Computed values

LaYAl2O6 (space group R32), -1.2% biaxial strain in the (0001) plane by DFT-PBEsol => theoretical band gap 4.5 eV
W3MoSe4Te4 (space group Pmm2), -1.5% biaxial strain in the (010) plane by PBE0@PBE => theoretical band gap 1.7 eV
PtWSe4 (space group P2/m) by vdW-DF2 => theoretical band gap 0.0 eV
CSi2N4 (space group P21/m), +1% uniaxial strain along [010] by HSE06@PBE => theoretical band gap 3.4 eV
WSeTe, sheet by HSEsol => theoretical band gap 1.8 eV
La2ScAlO6 (space group P4/mmm) by DFT-r2SCAN => theoretical band gap 3.4 eV
PbI2 (space group Cmce) by PBE0@PBE => theoretical band gap 3.6 eV; vs measured: PbI2 (hexagonal, P-3m1): band gap = 2.32 eV (298 K)
BaSrCaMgSi2O8 (space group P3m1) by PBE0@PBE => theoretical band gap 7.2 eV
MnCoNi2 (space group Pmmm), -1.5% uniaxial strain along [001] by WC => theoretical band gap 0.0 eV
Hf2Zr3S7Se3 (space group P3m1) by HSE06@PBE => theoretical band gap 1.3 eV
KGeI2Br (space group P4/mmm), on the lattice of KCdI2Br by DFT-PBEsol => theoretical band gap 0.2 eV
AgSb2Au (space group Cmmm) by LDA (VWN) => theoretical band gap 0.0 eV
bismuth (Bi) (space group P4/nmm), at 0.5 GPa by optB88-vdW => theoretical band gap 0.0 eV; vs measured: Bi (phase not stated): band gap = 0.8 eV (monolayer, planar honeycomb bonded to SiC(0001), topologically nontrivial gap)
Ca4PSbO (space group I4mm), +0.8% biaxial strain in the (001) plane by HSE06@PBE => theoretical band gap 2.0 eV
HfSi2O6 (space group C222), +1.8% shear strain between [100] and [010] by GLLB-SC => theoretical band gap 9.3 eV
ZrGeSi4N8 (space group Pm) by DFT-PBE => theoretical band gap 2.5 eV
cassiterite (tin dioxide), -2% uniaxial strain along [100] by HSE06@PBE => theoretical band gap 2.8 eV; vs measured: unstrained SnO2 (rutile, P42/mnm): band gap = 3.8 eV (powder, UV-vis-NIR diffuse reflectance)
TlGaSSe (space group P-6m2), +1% uniaxial strain along [1-100] by PBE+D3(BJ) => theoretical band gap 0.0 eV
NiMn (space group R-3m), -3% biaxial strain in the (0001) plane by DFT (LDA) => theoretical band gap 0.0 eV; vs measured: unstrained NiMn (L1_0, P4/mmm): band gap = 0 eV (a metal, no gap)
InSe, sheet, +1% biaxial strain in its plane by DFT-PBE => theoretical band gap 1.2 eV
AlTiCN (space group R3m), on the lattice of InTiCN by DFT-PBEsol => theoretical band gap 0.9 eV
Hf3ZrSe8 (space group Amm2), -0.5% biaxial strain in the (001) plane by HSE06@PBE => theoretical band gap 0.9 eV
titanium dioxide (TiO2) (space group P6222) by DFT-PBEsol => theoretical band gap 3.4 eV; vs measured: TiO2 (phase not stated): band gap = 3.2 eV (bulk)
ZrVS4 (space group P-6m2), +1% biaxial strain in the (0001) plane by HSE03 => theoretical band gap 0.0 eV
cupric oxide (CuO) (space group P42/mmc) by HSEsol => theoretical band gap 0.0 eV
strontium magnesium tungstate (Sr2MgWO6) (space group I4/m), at 20 GPa by HSE06@PBE => theoretical band gap 5.0 eV; vs measured: Sr2MgWO6 (I4/m) at ambient pressure: optical gap = 3.6 eV (at room temperature, from the onset of optical absorption)
HfSnO4 (space group P-3m1) by GW (G0W0 from PBE) => theoretical band gap 3.7 eV
ordered Mg0.125Zn0.875O (space group Pm), +1.6% biaxial strain in the (010) plane by PBE0@PBE => theoretical band gap 3.4 eV
Y3InO (space group Pm-3m) by HSEsol => theoretical band gap 0.0 eV
ordered MoSe0.75Te1.25 (space group Pm), +2% uniaxial strain along [010] by DFT (LDA) => theoretical band gap 0.0 eV
MgZnSi2N4 (space group P21), +1.6% uniaxial strain along [100] by LAK => theoretical band gap 4.6 eV
ZrWMo2Si4 (space group Pmm2) by RPBE => theoretical band gap 0.0 eV